Y3Cu2 (P63/m), +3% biaxial strain in the (11-20) plane
functional: PET-OMat-S (machine-learned potential)
volume per atom: 25 Å^3/atom

Mg6SSe5 (P3m1)
functional: PET-MAD-S 1.6 (machine-learned potential)
volume per atom: 26 Å^3/atom

cubic ordered Cd0.25Hg0.75Se (P-43m), -1% biaxial strain in the (001) plane
functional: r²SCAN
volume per atom: 29 Å^3/atom

orthorhombic ordered W0.5Mo0.5N (Pmm2), -1.5% uniaxial strain along [100]
functional: SevenNet-0 (machine-learned potential)
volume per atom: 10 Å^3/atom

rhombohedral RbLiNb2S6 (R32)
functional: MACE-MPA-0 (machine-learned potential)
volume per atom: 22 Å^3/atom

tetragonal zirconium oxide (ZrO2) (P4_2/nmc), -1% uniaxial strain along [001]
functional: GGA-PBEsol
volume per atom: 11 Å^3/atom
observed: unstrained ZrO2 (P42/nmc): volume 11.13 Å³/atom (diffraction)

cubic lead hafnate (Pm-3m)
functional: GGA-PBEsol
volume per atom: 14 Å^3/atom
observed: PbHfO3 (Pbam): volume 13.97 Å³/atom (diffraction)

rhombohedral ordered Si0.5Ge0.5 (R3m)
functional: GGA-PBEsol
volume per atom: 21 Å^3/atom

trigonal ScBAs2 (P3m1)
functional: r²SCAN
volume per atom: 18 Å^3/atom

InGa2N2As (I-4m2)
functional: MACE-MPA-0 (machine-learned potential)
volume per atom: 17 Å^3/atom

TiMoCu4 (F-43m)
functional: PET-OMat-S (machine-learned potential)
volume per atom: 13 Å^3/atom

trigonal Ta2NbCo8Al (P3m1)
functional: GGA-PBE
volume per atom: 12 Å^3/atom